Simulation summary

DFT (LDA) gives Mg2GaSi in Amm2 a formation energy of -0.14 eV/atom.
DFT-PBEsol predicts that Mo3Cu in P2/m (remark: without LO-TO splitting) has a highest zone-center phonon of 239 cm-1.
MACE-MPA-0 (machine-learned potential) predicts that RbB3S5 in P1 has a formation energy of -0.64 eV/atom.
DFT-r2SCAN gives AgMnInTe₃ in #1 (-3% biaxial strain in the (100) plane) a magnetic moment of 0.00 μB/atom.
DFT-PBEsol gives InAl₃N₃Sb in #6 a volume of 15.9 Å³/atom.
PET-OMat-S (machine-learned potential) predicts that MgZn₂P₂ in #164 has a bulk modulus of 68 GPa.
MS2 gives LiScCuAl in F-43m (on the lattice of LiScAuAl) a density of states within about 0.2 eV of the Fermi level of 0.192 states/eV per atom and a mean Fermi velocity of 3.359 10⁵ m/s.
CAM-B3LYP predicts that YGaN₂ in #115 (+1% uniaxial strain along [100], other dimensions held) has a theoretical smallest direct gap of 5.783 eV.
SevenNet-0 (machine-learned potential) predicts that HfTiWC₂ in #160 has a formation energy of -0.63 eV/atom.
DFT-HSE06 gives YLaIrZn in #216 (remark: without LO-TO splitting) a highest zone-center phonon of 152 cm-1.
DFT-PBEsol gives Ti₂PtPdGa₂ in #187 (at 8 GPa) a lattice constant a of 4.325 Å, a lattice constant c of 5.264 Å, a density of 10.45 g/cm³, a mean distance to the nearest neighbour of 2.540 Å, a shortest distance from Ti to its first shell of neighbours of 2.625 Å and a longest distance from Ti to its first shell of neighbours of 2.824 Å.
DFT-PBEsol predicts that B2 NiMn in #221 has a density of states within about 0.4 eV of the Fermi level of 0.796 states/eV per atom, a spin polarisation near the Fermi level of -42.35 % and a largest spin moment on one atom of 3.436 μB.
DFT-PBEsol predicts that lead(II) sulfide (PbS) in #11 (at 1.5 GPa) has a volume of 27.2 Å³/atom. As measured, PbS (Fm-3m) at ambient pressure has a volume of 25.98 Å³/atom (200 K, diffraction).
DFT-PBEsol gives Fe₄Sn₃ in #139 (remark: doubtful: the cell is unstable against strain in DFT) an elastic constant C11 of 134.4 GPa, an elastic constant C12 of 56.97 GPa, an elastic constant C13 of 49.94 GPa, an elastic constant C33 of 93.78 GPa and an elastic constant C44 of -57.15 GPa.
DFT-PBEsol predicts that Ta₄CN in #119 has a volume of 13.4 Å³/atom.
DFT-r2SCAN gives SrPtZn₂ in #160 (remark: doubtful) a Drude plasma energy (along c) of 3.235 eV and a resistivity times mean free path, ρλ (along c) of 26.35 10⁻¹⁶ Ω m².